First-principles data

Compound & Space group & System & measured & Method & Remark & Result \\
\hline
K$_{2}$Au$_{2}$Zr$_{2}$PN$_{3}$ & Fmm2, no. 42 & on the lattice of Rb2Au2Zr2PN3 & - & DFT-PBEsol & - & mean distance to the nearest neighbour 2.211 Å; mean distance from the K site to its 2 nearest neighbours 2.731 Å \\
TiMoN & R3m, no. 160 & - & - & DFT-PBE & - & lowest optical phonon at the zone centre (negative if imaginary) 191.3 cm⁻¹ \\
ordered GeS$_{0.5}$Se$_{0.5}$ & Pmn2$_{1}$, no. 31 & - & - & rev-vdW-DF2 & without LO-TO splitting & highest zone-center phonon frequency 291 cm⁻¹ \\
Eu$_{4}$Ag$_{3}$InAs$_{4}$ & P$\bar{6}$m2, no. 187 & at 1 GPa & - & DFT (LDA) & - & lattice constant a 4.457 Å; lattice constant c 15.16 Å; density 8.568 g/cm³; mean distance to the nearest neighbour 2.761 Å; shortest distance from As to its first shell of neighbours 2.573 Å; longest distance from As to its first shell of neighbours 2.576 Å \\
AlB$_{7}$As$_{8}$ & P$\bar{6}$m2, no. 187 & - & - & HSE06@PBE & - & calculated band gap 0.91 eV \\
Cd$_{2}$ZnTe$_{3}$ & I$\bar{4}$m2, no. 119 & -1% uniaxial strain along [001] & - & DFT-PBEsol & - & hole mass (harmonic mean over directions) 0.155 m_e; energy relative to the unstrained cell 0.324 meV/atom; uniaxial stress, positive in tension -0.282 GPa \\
PtPdNi$_{2}$Si$_{4}$ & Pm, no. 6 & +1.2% biaxial strain in the (001) plane & - & DFT-PBE & - & lattice constant a 5.473 Å; lattice constant b 3.490 Å; lattice constant c 5.807 Å; density 7.954 g/cm³; mean distance to the nearest neighbour 2.345 Å; shortest distance from Ni to its first shell of neighbours 2.319 Å \\
BiSbSeTe2 & - & sheet, +4% biaxial strain in its plane & - & DFT-PBE & without LO-TO splitting & highest zone-center phonon frequency 156 cm⁻¹ \\
NaScHf$_{2}$O$_{6}$ & I$\bar{4}$2m, no. 121 & at 4 GPa & - & GLLB-SC & doubtful & mean electron effective mass 4.84 electron masses \\
SnO$_{2}$ & P3$_{2}$21, no. 154 & - & SnO2 (rutile, P42/mnm): band gap 3.8 eV (powder, UV-vis-NIR diffuse reflectance) & DFT-HSE06 & - & calculated band gap 3.41 eV \\
33R-SiC & - & +0.8% uniaxial strain along [0001] & unstrained SiC (P3m1): volume 10.35 Å³/atom (diffraction) & Tersoff (force field) & - & volume 10.2 Å³ per atom \\
GaTe & - & sheet, +1.5% biaxial strain in its plane & - & HSE06@PBE & - & calculated smallest direct gap 1.998 eV \\